First-principles data

zinc monoxide (ZnO) (R3m, #160); HSE06; calculated direct band gap: 2.411 eV [measured: ZnO (wurtzite, P63mc): band gap = 3.37 eV (bulk)]
CdSe2Te4Zn5 (P3m1, #156), on the lattice of MgZn5Se2Te4; HSE06; effective mass of electrons: 0.13 mₑ
Ag3CdLaSi2 (Amm2, #38), on the lattice of LaCuAg3Si2; r2SCAN (remark: doubtful: the k-mesh, or the interpolation on it, may be too coarse); density of states N(E) averaged over approximately EF ± 0.2 eV: 0.288 states/eV per atom
Ba2ZrGeO6 (P4/mmm), P4/mmm order with 33% unlike pairs; HSE12; calculated bandgap energy: 3.99 eV
plutonium(III) oxysulfide (Pu2O2S) (P-3m1, #164), +2.4% uniaxial strain along [0001], other dimensions held; r2SCAN; lowest zone-center optical phonon frequency (negative if imaginary): 78.67 cm-1
CaHfN2O8 (P-3), on the lattice of SrHfN2O8; PBEsol (remark: doubtful); effective mass of electrons: 3.54 mₑ
CaO7V2Zn (C2, #5); r2SCANh; calculated direct band gap: 4.184 eV
Br5ClCs2Sn (I4mm, #107); HSE06; calculated direct band gap: 2.613 eV
gahnite (zinc aluminate), +0.5% uniaxial strain along [110]; PBEsol (remark: doubtful); hole effective mass mh* harmonically averaged over directions: 0.881 mₑ
zinc-blende stannous telluride; MS-B86bl; total energy with respect to the I4/mmm structure: 213.4 meV/atom
CaPtO3 (Cmcm); PBEsol; cell volume per atom: 11.3 Å³/atom [measured: volume = 11.40 Å³/atom (diffraction)]
ZrSnO4 (P-421m); HSE06; mass density: 6.093 g/cc; mean nearest-neighbour (NN) spacing: 2.070 Å